Q: What does r²SCAN give for ordered Ga0.5Al1.5O3(11-20) surface in R-3, no. 148 (9.7-Å-thick slab)?
A: The theoretical smallest valence-to-conduction band gap at the same k-point is 3.825 eV.
Measurements on Ga0.5Al1.5O3 (alloy, R-3c) find a band gap of 7.88 eV (film, XPS energy-loss onset).

Q: What does PBEsol give for ordered Ge0.5Si0.5O2 in Pc, no. 7?
A: The theoretical smallest valence-to-conduction band gap at the same k-point is 4.291 eV.

Task: estimate the r²SCAN result for Cd2ZnMg3Te6(010) surface in Cm, no. 8 (13.6-Å-thick slab).
Answer: theoretical smallest valence-to-conduction band gap at the same k-point 2.265 eV

Task: estimate the HSE06 result for ordered Mg0.75Zn0.25O(010) surface in C2/m, no. 12 (4.5-Å-thick slab).
Answer: theoretical smallest valence-to-conduction band gap at the same k-point 2.073 eV

Q: What does HSE03 give for ordered CuGa0.5Al0.5O2(10-10) surface in P-3m1, no. 164 (12.6-Å-thick slab)?
A: The theoretical smallest valence-to-conduction band gap at the same k-point is 2.717 eV.

Q: What does PBE0@PBE give for the (010) surface of SnGeO4 in P21/c (9.9 Å film)?
A: The theoretical smallest valence-to-conduction band gap at the same k-point is 3.165 eV.

Q: What does LDA give for the (110) surface of ZnTe in F-43m (8.5 Å film)?
A: The theoretical smallest valence-to-conduction band gap at the same k-point is 1.855 eV.
In experiments on bulk ZnTe (F-43m), the band gap is 2.26 eV (298 K).

Q: What does PBE give for ordered Zr0.25Ti0.75O2(100) surface in Cmmm, no. 65 (9.7-Å-thick slab)?
A: The theoretical smallest valence-to-conduction band gap at the same k-point is 1.603 eV.

Q: What does r²SCAN give for a sheet of BAs in P63/mmc (1 layer)?
A: The theoretical smallest valence-to-conduction band gap at the same k-point is 0.987 eV.
Experiment gives bulk BAs (zinc blende, F-43m) a smallest direct gap of 4.12 eV (300 K, spectroscopic ellipsometry).

Task: estimate the LAK result for the (11-20) surface of R8 Si in R-3 (11.8 Å film, hydrogen-capped).
Answer: theoretical smallest valence-to-conduction band gap at the same k-point 1.231 eV
When bulk Si (Fd-3m) is measured, the smallest direct gap is 3.5 eV (single crystal, approximate).

Q: What does rev-vdW-DF2 give for a 2D form of Sn2HfSSe5 in Cm, no. 8 (thickness of 2 layers)?
A: The theoretical smallest valence-to-conduction band gap at the same k-point is 0.701 eV.

Q: What does HSE06 give for a 2D form of indium(II) telluride in R3m, no. 160 (1-layer)?
A: The theoretical smallest valence-to-conduction band gap at the same k-point is 2.401 eV.
In the lab, InTe (P63/mmc) shows a band gap of 2.1 eV (film, 1 layer, scanning tunnelling spectroscopy).

Task: estimate the HSEsol result for AlIn2As3(11-20) surface in P3m1, no. 156 (6.4-Å-thick slab).
Answer: theoretical smallest valence-to-conduction band gap at the same k-point 1.314 eV

Task: estimate the PBE0@PBE result for the (001) surface of rock-salt ZnO in Fm-3m (8.5 Å film).
Answer: theoretical smallest valence-to-conduction band gap at the same k-point 4.493 eV
In the lab, bulk ZnO (P63mc) shows a band gap of 3.4 eV (0 K).

Task: estimate the HSE06 result for As2Si3O9 in P6_3/m, no. 176.
Answer: theoretical smallest valence-to-conduction band gap at the same k-point 6.545 eV

Q: What does HSE06@PBE give for ordered AlP0.5Sb0.5(11-20) surface in R3m, no. 160 (8.3-Å-thick slab)?
A: The theoretical smallest valence-to-conduction band gap at the same k-point is 1.866 eV.

Q: What does PBE give for the (110) surface of SnSeS in Imma (8.1 Å film)?
A: The theoretical smallest valence-to-conduction band gap at the same k-point is 0.674 eV.

Task: estimate the r²SCAN result for chalcopyrite copper gallium ditelluride.
Answer: theoretical smallest valence-to-conduction band gap at the same k-point 0.720 eV
In experiments on CuGaTe2 (I-42d), the band gap is 1.24 eV (300 K, p-type).

Q: What does PBEsol+D3(BJ) give for a (100) surface slab of lanthanum gallium oxide (ca. 8 Å thick)?
A: The theoretical smallest valence-to-conduction band gap at the same k-point is 2.539 eV.

Task: estimate the WC result for the (001) surface of CsBaI3 in Pnma (10.1 Å film).
Answer: theoretical smallest valence-to-conduction band gap at the same k-point 4.055 eV

Task: estimate the HSE06@PBE result for chalcopyrite GaP0.5As0.5.
Answer: theoretical smallest valence-to-conduction band gap at the same k-point 1.985 eV
As measured, GaP0.5As0.5 (alloy, F-43m) has a smallest direct gap of 2.04 eV (polycrystal, 1e+17 carriers per cm³, 300 K, electroreflectance).

Q: What does HSE06 give for the (010) surface of Sn2Ge3Se2Te3 in Cm (8.3 Å film)?
A: The theoretical smallest valence-to-conduction band gap at the same k-point is 1.054 eV.

Task: estimate the revPBE result for a (001) surface slab of strontium monosulfide (roughly 12 Å in thickness, outermost Sr sites occupied by Pb).
Answer: theoretical smallest valence-to-conduction band gap at the same k-point 1.475 eV

Task: estimate the HSE06+D3(BJ)-ATM result for GaTeCl in Pnnm, no. 58.
Answer: theoretical smallest valence-to-conduction band gap at the same k-point 3.216 eV